First-principles data

cubic ordered Ga0.25Al0.75As (space group I-43m, cubic) | HSE06 hybrid DFT | calculated bandgap 2.1 eV [experiment: Ga0.25Al0.75As (alloy, F-43m): band gap 2.0 eV (300 K, indirect, Schottky barrier photoresponse)]
Nb3Se2 (space group I4/mmm) | vdW-DF-cx | calculated bandgap 0.0 eV
Ta27CN27 (space group Amm2), no spin | r2SCAN meta-GGA | calculated bandgap 0.0 eV
cubic Bi8MoNi8Y7 (space group F-43m, cubic) | HSEsol | calculated bandgap 0.2 eV
trigonal LaO6SbTi (space group P312, trigonal) | r2SCANh | calculated bandgap 4.5 eV
rhombohedral DyOPZn (space group R-3m, rhombohedral) | an optimally tuned hybrid (remark: 4f levels left out) | calculated bandgap 2.1 eV
rhombohedral Mg3MoO6 (space group R3, rhombohedral) | HSE06 hybrid DFT | calculated bandgap 3.9 eV
monoclinic Br2NbS2 (space group C2/m, monoclinic) | HSE06 hybrid DFT | calculated bandgap 2.3 eV
calcite-type BFeO3 (space group R-3c, rhombohedral) | HSE06 hybrid DFT | calculated bandgap 3.7 eV
diopside (CaMgO6Si2) | HSEsol | calculated bandgap 7.0 eV
orthorhombic AgBiGeTe3 (space group Imm2, orthorhombic) | HSE06 with spin-orbit coupling | calculated bandgap 0.0 eV
rhombohedral MnPSe3 (space group R-3, rhombohedral) | HSE06 hybrid DFT | calculated bandgap 2.4 eV [experiment: band gap 2.29 eV (295 K, optical transmission)]